AuGaSeTe (P4/mmm); MACE-MPA-0 (machine-learned potential); lowest optical phonon at the zone centre (negative if imaginary): 37.18 cm⁻¹
CdZnO2 (R3m), +3% biaxial strain in the (10-10) plane; GGA-PBE; lowest optical phonon at the zone centre (negative if imaginary): 63.35 cm⁻¹
Co2CuPtAl4 (P1), under uniaxial strain of +1.6% in the [001] direction; PET-OMAD-S (machine-learned potential); energy relative to the unstrained cell: 1.970 meV/atom; uniaxial stress, positive in tension: 3.083 GPa
wurtzite zinc selenide (P63mc), under biaxial strain of -0.75% in the (0001) plane; GGA-PBEsol (remark: without LO-TO splitting); top optical phonon: 215 cm⁻¹ [lab value: unstrained ZnSe (zinc blende, F-43m): highest zone-centre phonon = 205 cm⁻¹ (powder, 300 K, Raman scattering)]